First-principles data

Cs4SnS4 (No. 215) | DFT-LDA | atomic volume 34.2 Å³/atom
Ti2Se (No. 164) | GFN1-xTB (tight binding) (remark: doubtful: it relaxed to a cell whose proportions differ from the given one's by over 8%) | atomic volume 19.7 Å³/atom; vs measured: Ti2Se (Pnnm): volume 16.46 Å³/atom (diffraction)